First-principles data

At the vdW-DF-cx level, a neutral missing Y atom (site 3 of 3) in monoclinic Y3GaAlN5 in Cm, monoclinic (30-site supercell) (remark: doubtful: the moment doesn't fit the electron count, so bands are partly filled on this k-mesh) shows a theoretical width of the largest electronic gap close to E_F of 1.588 eV and a theoretical highest occupied to lowest unoccupied eigenvalue gap of 0.000 eV.
According to DFT-PBEsol, the (11-20) surface plane of trigonal MoSi3C4 in P3m1, trigonal (4.6 Å thick film) has a γ_surf of 2.52 J m-2.
At the DFT-PBEsol level, the (010) surface plane of monoclinic Cs2KRbS6 in Cm, monoclinic (7.6 Å thick film) shows a γ_surf of 0.23 J m-2.
According to optB88-vdW, a freestanding sheet of rhombohedral CuScAsCl in R3m, rhombohedral (1L) (remark: doubtful) has a vacuum work function of 3.93 eV.
At the DFT-PBE level, the (110) surface plane of tetragonal CsTlClI in P4mm, tetragonal (7.0 Å thick film) shows an E_vac − E_CBM of 1.69 eV.
At the rVV10 level, P substituting for Te in SnSiTe in P4/nmm (1 in 8) shows an energy of substitution of 0.75 eV.
At the DFT-PBEsol level, the (10-10) surface plane of ZnO (8.4 Å thick film) shows an ionization potential of 5.86 eV. Experimentally, it has an ionisation energy of 7.82 eV ((10-10) face).
According to DFT-r2SCAN, substitutional Mo on the Ti site (site 2 of 4) in monoclinic Ti6CN5 in P2/m, monoclinic (1-in-12 replacement) has an average DOS within approximately ±0.4 eV of the Fermi level of 0.381 states/eV per atom.
At the DFT-HSE06 level, the (010) surface plane of monoclinic ordered GeS0.5Te0.5 in Cm, monoclinic (4.0 Å thick film) shows a theoretical min. direct gap of 1.867 eV.
At the DFT (LDA) level, tetragonal perovskite BaPbO3 (remark: doubtful: it includes the strain energy of another functional's geometry) shows a formation energy of -2.00 eV atom⁻¹.
At the DFT-PBEsol level, a neutral N interstitial in InN in F-43m (32-atom cell) shows a maximum host-atom displacement Δr_max of 0.615 angstrom.
At the DFT-r2SCAN level, the (100) surface plane of tetragonal Pb2SnSe3 in I4/mmm, tetragonal (8.6 Å thick film) shows an ionization potential of 4.72 eV.
At the PW91 level, the (010) surface of Si3Ge2Sn in Imm2 (4.0 Å film, hydrogen-capped) shows a theoretical energy band gap of 1.52 eV.
At the HSE03 level, the (010) surface of AlH3 in Pnnm (7.3 Å film) (remark: doubtful: the cells may differ in a second way, such as a distortion that only some of them made, so their differences needn't come from the stated change) shows a theoretical energy band gap of 3.64 eV. Experiment gives bulk AlH3 (R-3c) an optical gap of 3.72 eV (powder, UV-vis diffuse reflectance absorption edge).
At the MACE-MPA-0 (machine-learned potential) level, tetragonal BaCaHfZrO6 in I-4, tetragonal shows a formation energy of -3.42 eV atom⁻¹.
According to rev-vdW-DF2, the (001) surface plane of gamma-TiCu in P4/nmm, tetragonal (5.8 Å thick film) has an average DOS within approximately ±0.2 eV of the Fermi level of 2.273 states/eV per atom.
At the DFT (LDA) level, In substituting for Sn (site 1 of 2) in Ag5HgSn2 in Pm (1 in 8) (remark: doubtful: it includes the strain energy of another functional's geometry) shows an energy of substitution of -0.39 eV.
At the vdW-DF-cx level, a neutral S-on-Ge antisite (next to 6 Se) in trigonal GeSSe in P-3m1, trigonal (relative to the pure elements, supercell of 54 atoms) (remark: doubtful: it includes the strain energy of another functional's geometry) shows a formation enthalpy of 0.76 eV.
According to PET-OMAD-S (machine-learned potential), the (110) surface plane of L10 AuCu in P4/mmm, tetragonal (10.1 Å thick film) has a γ_surf of 1.42 J m-2.
At the PET-OMat-S (machine-learned potential) level, the (100) surface plane of orthorhombic CsCuCl2Br in Cmcm, orthorhombic (10.8 Å thick film) shows a γ_surf of 0.11 J m-2.
At the DFT-PBE level, luzonite-type In0.25Ga0.75P shows a crystal density of 4.186 g/cm^3, an average nearest-neighbor distance of 2.420 angstrom, a cell parameter a of 5.622 angstrom, an avg. distance from In to its 4 NNs of 2.532 angstrom and an avg. distance from Ga to its 4 NNs of 2.404 angstrom.
At the GFN1-xTB (tight binding) level, orthorhombic In2GaAlP4 in Pmm2, orthorhombic shows a Debye temperature from elastic constants of 318.0 K.
According to PBE+D3(BJ), a sheet of InSe in R3m (3 layers) has an E_vac − E_CBM of 4.65 eV. In experiments on InSe (layered, R3m), the electron affinity is 4.45 eV (few layers).
According to DFT-PBE, substitutional Te on the S site (site 2 of 5) in monoclinic Cd2HgZn2S5 in Cm, monoclinic (1-in-15 replacement) has an energy of substitution of 0.45 eV.